fcc gold, Cu$_\text{Au}$ center, sublattice concentration 1/27 / GGA-PBE / substitution energy E$_{sub}$: -0.04 eV
bismuth telluride (R$\bar{3}$m) / PBE+rVV10L / calculated band gap: 0.27 eV [lab value: band gap = 0.15 eV (tellurobismuthite)]
divanadium carbide (P$\bar{3}$m1) / GGA-PBEsol / electronic density of states near the Fermi level (within about 0.2 eV): 0.534 states/eV per atom / average band velocity magnitude at E$_F$: 2.228 10⁵ m/s
C54 titanium digermanide, (100) slab, 3.8 Å slab / GGA-PBEsol / WF: 4.07 eV
S1 Se1 Sn1 (C2/m), nanosheet, 1-layer slab / HSE / calculated E$_g$ (direct): 1.685 eV
scandium indium oxide ScInO$_3$ (R$\bar{3}$) / MACE-MPA-0+D3(BJ) (machine-learned potential) / elastic stiffness constant C$_{44}$: 73.24 GPa / Poisson's ratio (Voigt–Reuss–Hill average): 0.313 / longitudinal sound velocity v$_l$ (polycrystalline): 6.881 km/s / transverse sound velocity v$_t$ of the polycrystalline aggregate: 3.587 km/s / elastic Debye temperature θ$_D$: 516.3 K
Ga2 Se1 Te1 (P6$_3$mc), nanosheet, 4-layer slab / DFT-LDA / calculated E$_g$ (direct): 0.342 eV [lab value: GaTe0.5Se0.5 (alloy, monoclinic, C2/m): band gap = 1.8 eV (nanostructure, photoluminescence)]
Cd3Hg2S3Se2 (R3m), neutral Hg-on-Se antisite (next to 4 Hg), 40-atom cell, from the pure elements / GGA-PBE / defect formation enthalpy ΔH$_f$: 1.64 eV
magnesium tin phosphide Mg$_2$SnP$_2$ (P$\bar{4}$m2) / MACE-MPA-0 (machine-learned potential) / mean atomic volume: 21.3 Å³/atom
indium gallium nitride In$_3$Ga$_5$N$_8$ (P3m1), Mn$_\text{Ga}$ center (site 3 of 5), sublattice concentration 1/15 / r²SCAN (remark: doubtful: the moment doesn't fit the electron count, so bands are partly filled on this k-mesh) / net spin magnetization integrated over the cell: 3.873 Bohr magnetons / largest on-site spin moment: 3.588 Bohr magnetons
A15 Nb3Ga (Pm-3n), Sn substituting for Ga, 1 in 8 / rev-vdW-DF2 / electronic density of states near the Fermi level (within about 0.4 eV): 1.247 states/eV per atom
Mg2ClBr3 (P2/m) / PBE+D3(BJ) / average interlayer spacing: 6.216 Å
4H diamond (C) (P63/mmc), (0001) surface, 8.3 Å film, hydrogen-capped / MACE-MPA-0 (machine-learned potential) / surface energy referenced to the bulk and molecular H$_2$: -1.778 J/m^2
gallium indium aluminum nitride Ga$_6$InAlN$_8$ (P$\bar{4}$2m), V$_\text{N}^{0}$ center (next to 3 Ga and 1 In), 32-atom host supercell, chemical potentials taken from the elemental phases / GGA-PBEsol / defect formation enthalpy ΔH$_f$: 2.95 eV
tungsten molybdenum silicide WMoSi$_4$ (C2/m), (100) slab, 3.9 Å slab / GGA-PBE (remark: doubtful: it includes the strain energy of another functional's geometry) / γ$_{surf}$: 2.37 J/m^2
CrBO3 (R-3c), neutral Cr-on-B antisite, 40-atom cell / GGA-PBEsol / mean outward displacement of first-shell atoms from the defect site: 0.202 Å / maximum displacement of a host atom from its unrelaxed position: 0.227 Å
rhombohedral Al4C3 (R-3m), neutral C vacancy (6-fold site), 49-atom cell / WC / largest on-site spin moment: 0.177 Bohr magnetons
tin magnesium titanium telluride SnMgTiTe$_4$, V$_\text{Ti}^{0}$ center in a sheet, calculated in a cell of 28 atoms / r²SCAN / electronic density of states near the Fermi level (within about 0.4 eV): 0.353 states/eV per atom
delafossite silver aluminate (R$\bar{3}$m) / r²SCAN / calculated maximum gap around the Fermi energy: 1.870 eV / calculated highest occupied to lowest unoccupied eigenvalue gap: 1.870 eV [lab value: band gap = 3.2 eV (3-layer polytype, powder, diffuse reflectance)]
SnSi2Ge3 (P3m1), (11-20) surface, 6.1 Å film, hydrogen-capped / GGA-PBEsol / nucleus-to-nucleus film thickness excluding hydrogen atoms: 4.320 Å / shortest distance between non-H atoms: 2.386 Å
indium (P6$_3$/mmc), Sn$_\text{In}$ center (site 2 of 2), 6.25% Sn substitution / GGA-PBE / lattice parameter a: 3.397 Å / lattice parameter c: 11.06 Å / ⟨d⟩ from the doped site to its 12 NNs: 3.380 Å / ΔV$_{atom}$/V$_{atom}$: 0.252 %
Cd5 S1 Se5 Zn1 (Cm), Au$_\text{Cd}$ center (site 1 of 5), 10% Au substitution / HSEsol (remark: doubtful) / net spin magnetization integrated over the cell: 0.000 Bohr magnetons / largest on-site spin moment: 0.000 Bohr magnetons
B1 rubidium fluoride, Cs$_\text{Rb}$ center, sublattice concentration 1/16 / SevenNet-l3i5 (machine-learned potential) / substitution energy E$_{sub}$: 0.12 eV
beta-indium monoselenide, Pb$_\text{In}$ center, 6.25% Pb substitution / r²SCAN+rVV10 (remark: doubtful: the moment doesn't fit the electron count, so bands are partly filled on this k-mesh) / net spin magnetization integrated over the cell: 0.564 Bohr magnetons / largest on-site spin moment: 0.065 Bohr magnetons
Nb3 S4 Se4 V1, nanosheet / HSE03 / calculated band gap: 0.00 eV
Pb2 S1 Se1 (C2/m), (010) slab, 6.3 Å slab / GGA-PBEsol (remark: doubtful: it includes the strain energy of another functional's geometry) / γ$_{surf}$: 0.67 J/m^2
C1 Si7, nanosheet / GGA-PBEsol / avg. NN distance r$_{NN}$: 2.014 Å / thickness d from the bottommost to the topmost atom: 0.000 Å / lattice parameter a: 7.356 Å / avg. distance from C to its 3 NNs: 1.854 Å / avg. distance from Si to its 3 NNs: 2.172 Å
intermetallic CoFe, (010)-cut slab, slab thickness ca. 12 Å, Miller indices {110} referred to the underlying cubic lattice / GGA-PBEsol / WF: 5.02 eV
Pb5 Se3 Te2 (C2/m), Pb$_\text{Te}^{0}$ center, 30-atom host supercell, chemical potentials taken from the elemental phases / r²SCAN (remark: doubtful: it includes the strain energy of another functional's geometry) / defect formation enthalpy ΔH$_f$: 2.44 eV
strontium calcium titanium oxide SrCaTi$_2$O$_6$ (I$\bar{4}$2m), (100) slab, 10.9 Å slab / r²SCAN / E$_{vac}$ − E$_{CBM}$: 3.52 eV
rhombohedral LaAlO3 (R-3c) / GGA-PBEsol / calculated band gap: 3.95 eV [lab value: band gap = 5.6 eV (single crystal, optical measurement)]
zirconium tungsten ruthenium silicide Zr$_3$WRu$_2$Si$_3$ (Amm2) / r²SCAN / electronic density of states near the Fermi level (within about 0.2 eV): 0.346 states/eV per atom